crystal	symmetry	case	functional	result	expt.
fcc barium metal	-	-	r2SCAN meta-GGA	density of states N(E) averaged over approximately E$_F$ ± 0.4 eV 1.677 states/eV per atom; orientationally averaged unscreened plasma frequency 1.982 eV; bulk resistivity × MFP, directional mean 38.38 10⁻¹⁶ Ω m²; structural energy difference ΔE relative to the bcc phase 33.48 meV per atom	-
AlB2-type yttrium diboride	-	-	PET-OMAD-S (machine-learned potential)	volume 11.8 Å³/atom	volume = 11.98 Å³/atom (diffraction)
half-Heusler lithium zinc nitride	-	at a pressure of 5 GPa	GW (G0W0@PBEsol)	theoretical bandgap energy 1.76 eV	LiZnN (F-43m) at ambient pressure: band gap = 1.98 eV (photoacoustic spectroscopy)
KYO2	R-3m	-	r2SCAN meta-GGA	volume 16.0 Å³/atom	-